Calculations on BaLuPd2P2 (space group P-3m1, trigonal) with PET-OMat-S (machine-learned potential) yield a G_Hill of 31.18 GPa, a Hill-averaged Young's modulus of 83.55 GPa, a c11 of 151.1 GPa, a c12 of 96.51 GPa, a c13 of 52.02 GPa and a c33 of 108.9 GPa.
Calculations on Ca3CuSn2 (space group P4/mmm, tetragonal) with r2SCAN yield a DOS near E_F (about ±0.2 eV) of 0.444 states/eV per atom, a Drude ħω_p (rms average over x, y and z) of 5.281 eV, a Drude plasma frequency for light polarized in the basal plane of 6.176 eV, a bare c-axis plasma frequency ω_p,c of 2.720 eV, a ρ_0λ averaged over transport directions of 15.24 10⁻¹⁶ Ω m² and an ab-plane ρ × λ of 11.68 10⁻¹⁶ Ω m².
Calculations on SiGe5 (space group P-4m2, tetragonal) with HSE06 yield a theoretical VBM–CBM gap of 0.89 eV.
Calculations on Mg3Cu2Ag3 (space group P-62m) with SevenNet-0 (machine-learned potential) yield a compression modulus of 70 GPa.
With r2SCAN, we obtain for CdS (cadmium monosulfide) (space group R3m, rhombohedral) (remark: without LO-TO splitting) a highest-frequency Γ mode without LO–TO splitting of 295 1/cm. Experimentally, CdS (F-43m) has a highest zone-centre phonon of 246 cm⁻¹ (film, 4.1 nm, 100 K, in situ resonant Raman).
With r2SCAN, we obtain for TiCuGeSi (space group P4/nmm, tetragonal) a DOS near E_F (about ±0.2 eV) of 0.489 states/eV per atom.
Calculations on beta-molybdenum monoboride with optB88-vdW yield an atomic volume of 10.4 Å³ per atom. Experiment gives MoB (I41/amd) a volume of 10.23 Å³/atom (diffraction).
Calculations on CdIn2SnO6 (space group R-3, rhombohedral) with PBEsol (remark: doubtful) yield a hole effective mass m_h* harmonically averaged over directions of 1.670 m_e.
With r2SCAN, we obtain for Cd3Zn2SeTe4 (space group R3m, rhombohedral) a lowest ω_opt(Γ) (< 0 if imaginary) of 23.20 1/cm, a directionally averaged lattice thermal conductivity κ_L at room temperature of 4.930 W/m·K, a κ_L perpendicular to c at room temperature of 5.153 W/m·K and a directionally averaged lattice thermal conductivity at room temperature without isotope scattering of 5.033 W/m·K.
Calculations on NbMo5 (space group Cmmm) with SevenNet-l3i5 (machine-learned potential) yield a ΔH_f of -0.07 eV/atom.
With r²SCAN+rVV10, we obtain for Rb2MnI4 (space group I4/mmm) a net spin moment of 0.00 Bohr magnetons per atom.
With PBEsol, we obtain for Mg5OSe4 (space group Immm, orthorhombic) a hole effective mass m_h* harmonically averaged over directions of 0.465 m_e.